## Li4Sr3Si2N6 (C2/m)
hybrid DFT (HSE06) results
calculated largest gap near E_F: 3.211 eV
calculated E_gap (HOMO-LUMO): 3.211 eV

## tetradymite-type Sb2SeTe2 (R-3m), As substituting for Sb, 12.5% As
evGW0@r2SCAN results
calculated largest gap near E_F: 0.356 eV
calculated E_gap (HOMO-LUMO): 0.356 eV
experiment: undoped Sb2SeTe2 (R-3m): band gap = 0.34 eV (296 K, optical transmission)

## Bi2Sb4SeTe8 (P3m1), neutral Bi-on-Sb antisite (site 2 of 4), 45-atom cell
PBE0-1/3 results
calculated largest gap near E_F: 1.413 eV
calculated E_gap (HOMO-LUMO): 1.413 eV

## Ti5Pt3Ni2Ge5 (C2), neutral missing titanium atom (site 2 of 3), supercell of 30 atoms
r2SCAN+rVV10 results
calculated largest gap near E_F: 0.283 eV
calculated E_gap (HOMO-LUMO): 0.000 eV